Q: What does GGA-PBE give for Pa₂RuSb₄ (space group #115)?
A: The formation energy per atom is -0.49 eV atom⁻¹.

Task: estimate the r²SCAN result for NiMnCl₄ (space group #43).
Answer: density ρ 3.45 g/cc, energy above the lowest-energy combination of other phases 48 meV/atom and crystal binding energy relative to isolated atoms 3.48 eV atom⁻¹

Task: estimate the r²SCAN result for Li₁₀B₂N₅ (space group #71).
Answer: density ρ 1.48 g/cc, energy above the lowest-energy combination of other phases 74 meV/atom and crystal binding energy relative to isolated atoms 3.77 eV atom⁻¹

Q: What does GW (G0W0 from r²SCAN) give for cadmium telluromolybdate (CdMoTeO₆) (space group #113) (start: r²SCAN)?
A: The calculated bandgap is 5.07 eV.
When it is measured, the band gap is 3.59 eV (tetragonal).

Q: What does HSE06 give for Tl₃ScF₆ (space group #15)?
A: The calculated direct gap Eg^dir is 5.12 eV.

Task: estimate the r²SCAN+rVV10 result for Nb₉Se (space group #63).
Answer: magnetic moment per atom 0.00 μ_B/atom

Q: What does r²SCAN give for YPtSn (space group #189)?
A: The formation energy per atom is -1.18 eV atom⁻¹.

Q: What does G0W0 from r²SCAN give for CsSc(SH)₄ (space group #82)?
A: The calculated smallest vertical QP gap minus fundamental QP gap (G₀W₀ without e–h interaction) is 0.20 eV.

Q: What does r²SCAN give for LiGaB₂O₅ (space group #2)?
A: The r2SCAN electronic dielectric constant is 2.97.

Q: What does GGA-PBE give for MnPCl₈ (space group #82)?
A: The density ρ is 0.91 g/cc, the energy above the lowest-energy combination of other phases is 10 meV/atom and the crystal binding energy relative to isolated atoms is 2.68 eV atom⁻¹.

Task: estimate the r²SCAN+U result for manganese(III) chloride (MnCl₃) (space group #15).
Answer: formation energy per atom -1.17 eV atom⁻¹

Task: estimate the r²SCAN result for Cu₅V₂O₁₀ (space group #12).
Answer: average volume per atom 17.2 Å3/atom
As measured, Cu5V2O10 (P21/c) has a volume of 11.50 Å³/atom (diffraction).

Q: What does r²SCAN give for AgF2 (space group Pbca) (bands: r2scan)?
A: The bandwidth W of the frontier d manifold is 1.75 eV, the largest transfer integral within the frontier d-band manifold is 0.208 eV and the spread in frontier d-orbital energies εd is 0.00 eV.

Q: What does r²SCAN give for beryllium silicon nitride (BeSiN₂) (space group #26)?
A: The shear modulus μ is 192 GPa and the modulus of elasticity is 456 GPa.

Task: estimate the r²SCAN result for K₉Mn₂As₂F₇ (space group #139).
Answer: formation energy per atom -2.21 eV atom⁻¹

Q: What does HSE06 give for Li₇O₂N (space group #160)?
A: The average volume per atom is 8.3 Å3/atom.